Calculated properties

r²SCAN+rVV10 predicts that germanium(IV) sulfate (C2/c, #15) has a volume per atom of 12.8 Å3/atom.
r2SCAN gives MgSi2O5 (P2/c, #13) a volume per atom of 14.4 Å3/atom.
HSE06 predicts that AgInGa2As2S2 (Pmm2, #25) has a volume per atom of 23.8 Å3/atom.
r2SCAN predicts that thallium(I) nitrate-III (Pnma, #62) has a volume per atom of 15.1 Å3/atom. As measured, it has a volume of 15.61 Å³/atom (300 K, diffraction).
PBEsol predicts that the La-Y compound La2Y (Cmcm, #63) has a volume per atom of 32.9 Å3/atom.
r2SCAN gives the thallium mercury indium oxide Tl2HgInO4 (P4/mmm, #123) a volume per atom of 15.3 Å3/atom.
HSE06 gives AlTa3S6 (P6322) a volume per atom of 17.2 Å3/atom.
r²SCAN+rVV10 gives Zr(TeO3)2 (Pa-3, #205) a volume per atom of 18.8 Å3/atom.
HSE06 gives TaNb3O6 (R-3) a volume per atom of 13.6 Å3/atom.
r²SCAN+rVV10 predicts that Po3Se4 (C2/c) has a volume per atom of 28.9 Å3/atom.
r2SCAN gives Ag3In8Ga (I4/mmm) a volume per atom of 24.3 Å3/atom.
PBEsol gives Na2NiBeGa4As3 (R3m) a volume per atom of 18.9 Å3/atom.
r2SCAN predicts that the calcium thulium sulfide CaTmS2 (Fd-3m, #227) has a volume per atom of 21.1 Å3/atom.
r2SCAN gives calcium carbide (Pa-3, #205) a volume per atom of 16.5 Å3/atom. When CaC2 (P-1) is measured, the volume is 16.32 Å³/atom (diffraction).
HSE06+D3 gives Te3O7 (C2/c, #15) a volume per atom of 12.7 Å3/atom.
r2SCAN gives Li2GeSe3 (Pmmn, #59) a volume per atom of 25.4 Å3/atom.
r2SCAN gives YHS (P-6m2, #187) a volume per atom of 15.2 Å3/atom.
r2SCAN gives the lutetium hafnium osmium boride LuHfOsB2 (P4/mbm, #127) a volume per atom of 13.4 Å3/atom.
PBEsol predicts that Zr2Tc2C3 (C2/m) has a volume per atom of 12.5 Å3/atom.
r²SCAN+U predicts that the radium uranium oxide Ra2U3O11 (Cm, #8) has a volume per atom of 17.6 Å3/atom.
r²SCAN+rVV10 gives the indium iridium sulfide InIr3S6 (Pc, #7) (spin-unpolarized) a volume per atom of 16.9 Å3/atom.
r2SCAN predicts that ScAl2V8(BO3)11 (R32) has a volume per atom of 8.9 Å3/atom.
r²SCAN+rVV10 gives Nb3TeIBr3Cl3 (P3m1, #156) a volume per atom of 27.0 Å3/atom.
r²SCAN+rVV10 predicts that Ga2Te5 (Pnnm) has a volume per atom of 33.0 Å3/atom.